Simulation summary

Calculations on La2SSe2 (space group P-6m2) with PBE+D4 yield an average volume per atom of 34.4 Å³ per atom.
Calculations on orthorhombic ZrTi₃Si₂Ge₂ (space group Pmm2, no. 25) (under 8 GPa pressure) with LDA yield an average volume per atom of 14.5 Å³ per atom.
Calculations on FePtNi6 (space group Pmm2) (-1% biaxial strain in the (010) plane) with GGA-PBEsol yield an average volume per atom of 11.0 Å³ per atom.
With r²SCAN+SOC, we obtain for W2MoSi6 (space group C2/m) an average volume per atom of 13.4 Å³ per atom.
Calculations on trigonal InAl₃P₄ (space group P3m1, no. 156) (biaxial ε_∥ = +3%, (11-20) plane) with GGA-PBE yield an average volume per atom of 23.1 Å³ per atom.
Calculations on MgZnO2 (space group Cm) with SevenNet-l3i5 (machine-learned potential) yield an average volume per atom of 12.3 Å³ per atom.
Calculations on monoclinic Pb₃S₂Se (space group C2/m, no. 12) with PET-OMat-S (machine-learned potential) yield an average volume per atom of 28.0 Å³ per atom.
Calculations on tetragonal Na₃PS₄ (sodium tetrathiophosphate) (space group I-42m, no. 121) with PET-MAD-S 1.6+D3(BJ) (machine-learned potential) yield an average volume per atom of 24.9 Å³ per atom. When Na3PS4 (P-421c) is measured, the volume is 21.44 Å³/atom (300 K, diffraction).
Calculations on trigonal Sc₂GaN₃ (space group P3m1, no. 156) (P3m1 chemical order, 17% hetero-pairs) with GGA-PBEsol yield an average volume per atom of 13.1 Å³ per atom.
Calculations on body-centered cubic elemental thallium with PET-MAD-S 1.6 (machine-learned potential) yield an average volume per atom of 30.5 Å³ per atom. Measurements on it find a volume of 29.25 Å³/atom (diffraction).
Calculations on scheelite thorium orthogermanate (biaxial ε_∥ = -1.5%, (001) plane) with r²SCAN yield an average volume per atom of 12.6 Å³ per atom. Measurements on unstrained ThGeO4 (I41/amd) find a volume of 14.24 Å³/atom (diffraction).
With GGA-PBEsol, we obtain for 21R-carborundum (biaxial ε_∥ = -0.8%, (0001) plane) an average volume per atom of 10.2 Å³ per atom. Experimentally, unstrained SiC (P3m1) has a volume of 10.34 Å³/atom (diffraction).